First-principles data

B5PAsSb3 [R3m] ((10-10)-plane biaxial strain: -1.5%) was studied in HSE06 hybrid DFT, where its lattice constant c equals 42.79 Å, its density equals 5.684 g/cm³, its mean distance to the nearest neighbour equals 2.086 Å, its shortest distance from B to its first shell of neighbours equals 1.918 Å, its longest distance from B to its first shell of neighbours equals 2.248 Å and its strain normal to the (10-10) plane equals 0.538 %.

Cs3Au3P2 [R-3m] (under uniaxial strain of +0.75% in the [11-20] direction) was studied in HSE06 hybrid DFT, where its lattice constant c equals 20.32 Å, its density equals 6.514 g/cm³, its mean distance to the nearest neighbour equals 2.864 Å, its shortest distance from Au to its first shell of neighbours equals 2.386 Å, its longest distance from Au to its first shell of neighbours equals 2.387 Å and its mean transverse strain equals -0.224 %.

Within r2SCAN meta-GGA, InGaPAs [P3m1] (+0.8% biaxial strain in the (10-10) plane) is found to have a lattice constant c of 20.39 Å, a density of 4.915 g/cm³, a mean distance to the nearest neighbour of 2.479 Å, a shortest distance from P to its first shell of neighbours of 2.382 Å, a longest distance from P to its first shell of neighbours of 2.581 Å and a strain normal to the (10-10) plane of -0.499 %.

ordered Sr0.5Ca0.5Br [R-3m] (under uniaxial strain of -3% in the [1-100] direction) was studied in r2SCAN meta-GGA, where its lattice constant c equals 29.60 Å, its density equals 3.001 g/cm³, its mean distance to the nearest neighbour equals 3.076 Å, its shortest distance from Br to its first shell of neighbours equals 3.038 Å, its longest distance from Br to its first shell of neighbours equals 3.193 Å and its mean transverse strain equals 0.791 %.

Cs2CaCl2I2 [I4/mmm] (under uniaxial strain of -1.5% in the [100] direction) was studied in r2SCAN meta-GGA, where its lattice constant c equals 19.20 Å, its density equals 3.663 g/cm³, its mean distance to the nearest neighbour equals 3.123 Å, its shortest distance from Cs to its first shell of neighbours equals 3.709 Å, its longest distance from Cs to its first shell of neighbours equals 3.913 Å and its mean transverse strain equals 0.351 %.

Within r2SCAN meta-GGA, CaZnBr2 [R-3m] (remark: doubtful: two programs disagree under PBEsol) is found to have a lattice constant c of 29.16 Å.

As measured, unstrained BN (hexagonal, graphite type, P63/mmc) has a = 2.51, c = 6.69 Å (298 K). h-BN [P6_3/mmc] (under uniaxial strain of -0.75% in the [1-100] direction) was studied in r2SCAN+rVV10 (remark: doubtful), where its lattice constant c equals 6.526 Å.

Y2TeSe [R3m] (+0.75% uniaxial strain along [11-20]) was studied in r2SCAN meta-GGA, where its lattice constant c equals 21.74 Å, its density equals 5.983 g/cm³, its mean distance to the nearest neighbour equals 2.912 Å, its shortest distance from Y to its first shell of neighbours equals 2.822 Å, its longest distance from Y to its first shell of neighbours equals 3.154 Å and its mean transverse strain equals -0.212 %.

Within r2SCAN meta-GGA, PtAu4 [I4/m] (-0.75% biaxial strain in the (100) plane) is found to have a lattice constant c of 4.075 Å, a density of 19.24 g/cm³, a mean distance to the nearest neighbour of 2.860 Å, a shortest distance from Pt to its first shell of neighbours of 2.864 Å, a longest distance from Pt to its first shell of neighbours of 2.893 Å and a strain normal to the (100) plane of 1.228 %.

Measurements on unstrained LaCuO3 (R-3c) find a = 5.499, c = 13.217 Å (diffraction). rhombohedral perovskite LaCuO3 ((10-10)-plane biaxial strain: -1.5%) was studied in r2SCAN meta-GGA, where its lattice constant c equals 12.98 Å, its density equals 7.370 g/cm³, its mean distance to the nearest neighbour equals 2.039 Å, its shortest distance from Cu to its first shell of neighbours equals 1.922 Å, its longest distance from Cu to its first shell of neighbours equals 1.954 Å and its strain normal to the (10-10) plane equals 1.572 %.

Within r2SCAN meta-GGA, TiNbZn2 [P4/mmm] (under uniaxial strain of -2% in the [100] direction) is found to have a lattice constant c of 3.937 Å, a density of 7.331 g/cm³, a mean distance to the nearest neighbour of 2.771 Å, a shortest distance from Ti to its first shell of neighbours of 2.771 Å, a longest distance from Ti to its first shell of neighbours of 2.808 Å and a mean transverse strain of 0.720 %.

K2Na2OSe [P4mm] ((100)-plane biaxial strain: -1.6%) was studied in r2SCAN meta-GGA, where its lattice constant c equals 6.964 Å, its density equals 2.775 g/cm³, its mean distance to the nearest neighbour equals 2.665 Å, its shortest distance from Na to its first shell of neighbours equals 2.453 Å and its longest distance from Na to its first shell of neighbours equals 2.501 Å.